Calculated properties

compound	symmetry	case	theory	remark	calculated band gap Eg [eV]	experiment
RhV	No. 65	-3% biaxial strain in the (001) plane, other dimensions held	MGGAC	-	0.00	-
ordered MgS0.25Se0.75	No. 38	-	r²SCAN	-	3.34	-
Pb4SSeTe2	No. 5	-	r²SCAN	doubtful: the cells may differ in a second way, such as a distortion that only some of them made, so their differences needn't come from the stated change	0.81	-
C8H8BrNO2	No. 4	-	HSE06+D3(BJ)	-	3.39	-
InSiTe3	-	atomically thin sheet, -1.5% biaxial strain in its plane	GW (G0W0 from r2SCAN)	-	1.94	-
ZrHfSbAs	No. 186	-	HSE06	-	0.00	-
Re2Sc2BC2	No. 1	-	HSE03	-	0.00	-
AgC4N3	Ima2	+0.8% biaxial strain in the (010) plane	HSE06+D3(BJ)	-	4.72	-
FeNiF6	R-3	on the lattice of FePdF6	HSE06	doubtful: the run may have ended in a false, metastable or unconverged electronic or spin state	0.00	-
GaInAg2S4	No. 121	-	evGW0@r2SCAN	-	1.57	-
Ag3NiRh2	No. 12	-	LDA	-	0.00	-
AlPtBa2	No. 160	-	r2SCAN+rVV10	-	0.00	-
alpha-Al4SiC4	-	-	WC	-	1.03	band gap = 2.5 eV (hexagonal wurtzite-type Al4SiC4, phase modulated spectroscopic ellipsometry)
HfLi2F6	No. 162	at 6 GPa	GW (G0W0 from HSE06)	-	12.73	-
W3Se2Te4	No. 187	+2% biaxial strain in the (0001) plane, other dimensions held	GLLB-SC	-	0.28	-
ordered Mg0.25Zn0.75Pt	No. 139	+1.2% biaxial strain in the (100) plane	r²SCAN	-	0.00	-
Nb4Al3Mo2	P-3m1	-	HSE06	-	0.00	-
α-WCl6	-	+2.25% shear strain between [1-100] and [11-20]	HSE06+D3	-	2.76	-
zircon-type VGdO4	-	+0.75% biaxial strain in the (100) plane	PBEsol	-	2.86	-
MnCr4AgSe8	No. 216	-1.6% biaxial strain in the (001) plane	HSE06	-	0.00	-
Zr5C4	No. 166	-	LDA	-	0.00	-
CuAgSe6	No. 12	+1% biaxial strain in the (100) plane	rev-vdW-DF2	-	0.00	-
PbMnF6	No. 2	on the lattice of MnSnF6	HSE06	-	4.12	-
B19 PtTi	No. 51	+2% biaxial strain in the (100) plane, other dimensions held	OFR2	-	0.00	-
VS3	No. 2	+4.5% shear strain between [100] and [010]	optB88-vdW	-	0.00	-
Hf2TiVO8	Pmm2	-0.8% uniaxial strain along [010]	r²SCAN	-	0.00	-
SrMoS3	Pm-3m	at 4.5 GPa	HSE03	-	0.00	-
Pd2TiZrSi2	No. 160	+1.6% biaxial strain in the (11-20) plane	HSE06	-	0.91	-
PtZr3S6Se2	R-3m	-	r²SCAN	-	0.43	-
SnHfZrSe6	No. 156	-	BEEF-vdW	-	0.49	-
PtNiSr3O6	No. 167	-	r²SCAN	-	2.06	-
Zr2HfMn2S8	No. 12	-	PBEsol+SOC	-	0.00	-